According to r2SCAN+D4, AlGaTe5 (I-4) has a static k value of 20.5. At the PBEsol level, AgBS2 (C2/c) shows a static k value of 9.5. At the PBEsol level, magnesium orthosilicate (P-3m1) ((0001)-plane biaxial strain: +1%) shows a static k value of 8.4. In experiments on unstrained Mg2SiO4 (forsterite, Pnma), the static permittivity is 6.2 (298 K). At the PBEsol level, Mg2ZrO4 (Pbam) shows a static k value of 18.9. According to PBEsol, Sc2YAlN4 (P3m1) (constrained to the Sc2InAlN4 lattice) has a static k value of 12.4. At the PBEsol level, KAlSe2 (R-3m) shows a static k value of 12.0. According to r2SCAN, La2LuAlO6 (R-3) has a static k value of 31.8. According to r2SCAN, α-cristobalite germanium dioxide (P41212) (+2.25% strain applied along the [100] axis) has a static k value of 5.3. In experiments on unstrained GeO2 (P42/mnm), the static permittivity is 14.5 (single crystal, in the basal plane, infrared reflectance). At the r2SCAN+D3(BJ) level, Rb2LuScS4 (P-3m1) shows a static k value of 11.8. At the PBEsol level, Sr6GeO8 (Fm-3m) shows a static k value of 15.3. At the LDA level, ordered Mg0.25Zn0.75S (P-43m) shows a static k value of 8.3. At the r2SCAN level, PoGa2S4 (I4/m) ((001)-plane biaxial strain: +1.2%) shows a static k value of 12.9. At the r2SCAN level, CsRbAlGaS4 (C2) shows a static k value of 8.1. According to PBEsol, Be3Zn3S4Te2 (P3m1) has a static k value of 9.0. At the PBEsol level, Na2SiSeO6 (R3) ((11-20)-plane biaxial strain: +1.5%) shows a static k value of 8.4. According to PBEsol, Ga6P3As2Sb (P-4m2) (remark: doubtful) has a static k value of 15.1. At the PBEsol level, Sr2LuPO6 (Fm-3m) (started as Fm-3m) shows a static k value of 20.8. According to PBEsol, SbAlO2S (P4mm) has a static k value of 174.7. According to r2SCAN+D4, Sr2OBrI (C2/m) has a static k value of 6.5. According to PBEsol, CsGaSbH (P3m1) (remark: doubtful) has a static k value of 14.2. According to PBEsol, CsHO (Cmc21) has a static k value of 12.2. At the PBEsol level, MgB2GeO6 (R-3) (+4.5% biaxial strain in the (11-20) plane) shows a static k value of 10.7. According to r2SCAN, fergusonite LuNbO4 (C2/c) (+1.6% uniaxial strain along [100]) has a static k value of 20.4. Experimentally, unstrained LuNbO4 (C2/c) has a static permittivity of 17.4 (ceramic, microwave frequency (GHz)). At the r2SCAN level, Na2HgSnSSe3 (Cm) (remark: doubtful) shows a static k value of 10.6. At the r2SCAN level, delafossite copper aluminum oxide (R-3m) (+1.6% strain applied along the [11-20] axis) shows a static k value of 9.1. In the lab, unstrained CuAlO2 (R-3m) shows a static permittivity of 5.5 (single crystal, along c, polarized infrared reflectance). At the r2SCAN level, K3ClBr2 (P-3m1) shows a static k value of 4.8. According to PBEsol+U, BaMgOS (P63mc) (constrained to the BaCdOS lattice) has a static k value of 10.7. At the PBEsol level, InAl2P2Sb (I-4m2) (remark: doubtful) shows a static k value of 12.9. At the PBEsol level, LaPbSbO6 (P312) (+1% biaxial strain in the (11-20) plane) shows a static k value of 16.5. According to PBEsol, CsScSe2 (P-3m1) has a static k value of 16.4. At the PBEsol level, Ca3BAsO3 (P63/mmc) shows a static k value of 14.3. At the r2SCAN+D3(BJ)-ATM level, Ca2ZnO2Br2 (C2/m) shows a static k value of 12.8.